DFT results

TiCuAl3 in I4mm, No. 107 / optB88-vdW / mean atomic volume 15.1 Å³/atom
Nb4TiCN4 in P-6m2 / HSE12s+SOC / mean atomic volume 10.5 Å³/atom
Zr2RhZn in Fm-3m, No. 225 / optPBE-vdW / mean atomic volume 18.5 Å³/atom
ZrSi2CGe2 in Imm2, No. 44, +3% (100) biaxial strain / DFT (PBEsol) / mean atomic volume 19.4 Å³/atom
YPtPdIn in F-43m, No. 216 / r2SCAN meta-GGA / mean atomic volume 19.2 Å³/atom
Ga2PN in P4/mmm, No. 123, +1.2% (001) biaxial strain / HSE06 hybrid DFT / mean atomic volume 13.5 Å³/atom
Zr2Si2TeSe in P4mm / r2SCAN-L / mean atomic volume 21.0 Å³/atom
B19 MoPt / vdW-DF3-opt2 / mean atomic volume 15.1 Å³/atom
ZrPd2Cu in I4/mmm, No. 139 / r2SCAN meta-GGA / mean atomic volume 15.5 Å³/atom
Lu3RhNi2 in P4/mmm, No. 123 / HSE06 hybrid DFT (remark: doubtful: a missing or small moment may come from starting with too little spin, or none) / mean atomic volume 18.3 Å³/atom
ordered BeS0.5Se0.5 in P-4m2, No. 115, at 4 gigapascals / HSE12s / mean atomic volume 14.9 Å³/atom
CsHS in P2_1/m, No. 11 / BEEF-vdW / mean atomic volume 33.4 Å³/atom
ordered In0.25Ga0.75SbSe in Cm, No. 8 / DFT-LDA / mean atomic volume 28.9 Å³/atom
AuGaTeSe in I2_12_12_1, No. 24 / r2SCAN meta-GGA / mean atomic volume 27.3 Å³/atom
tetragonal CaWO4 / DFT (PBEsol) / mean atomic volume 12.8 Å³/atom; vs measured: volume 13.02 Å³/atom (298 K, diffraction)
PdNi2Ge4 in R-3m, +3% biaxial strain in the (0001) plane / PET-OMat-S (machine-learned potential) / mean atomic volume 16.3 Å³/atom
Mg4RhPd2Au in R-3m, -2% uniaxial strain along [0001] / PET-MAD-S 1.6 (machine-learned potential) / mean atomic volume 15.6 Å³/atom
Mn3Pb in P6_3/mmc, No. 194 / PET-OMat-S (machine-learned potential) / mean atomic volume 14.2 Å³/atom
Ca3Al2As4 in C2/c, No. 15, +1.2% (010) biaxial strain / PET-MAD-S 1.6 (machine-learned potential) / mean atomic volume 24.7 Å³/atom
KBe4As3 in P4/mmm, No. 123 / r2SCAN meta-GGA / mean atomic volume 17.4 Å³/atom
B3AlP3As in Amm2 / DFT-LDA / mean atomic volume 14.0 Å³/atom
GeSb2Te4 in R3m, No. 160, -1% (0001) biaxial strain / r2SCAN+rVV10 / mean atomic volume 31.1 Å³/atom
GaAlS3 in Cc, No. 9, under uniaxial strain of +1% in the [001] direction / DFT (PBEsol) / mean atomic volume 21.4 Å³/atom
SrAgLaIn in P4mm, No. 99 / SCAN+rVV10 / mean atomic volume 29.7 Å³/atom